Calculated properties

Compound & Symmetry & System & Method & Result & measured \\
\hline
Fe2 Ni1 & I4/mmm & - & BLYP & net magnetization 1.84 Bohr magnetons per atom & - \\
O6 Sc1 Ti2 Y1 & P3m1 & at a pressure of 3 GPa & PBE & mean atomic volume 11.2 Å3/atom & - \\
Ag1 Bi1 P2 Se6 & - & free-standing 2D crystal, -3% in-plane biaxial strain & PBE & mean nearest-neighbor separation 2.333 angstrom; geometric thickness (center to center of the outermost atoms) 3.670 angstrom; smallest first-neighbour distance of selenium 2.199 angstrom; distance from selenium to the furthest atom in its first coordination sphere 2.213 angstrom & - \\
O3 Si1 Zn1 & C2/m & - & PBE & mean atomic volume 9.8 Å3/atom & O3 Si1 Zn1 (C2/c): volume = 11.05 Å³/atom (diffraction) \\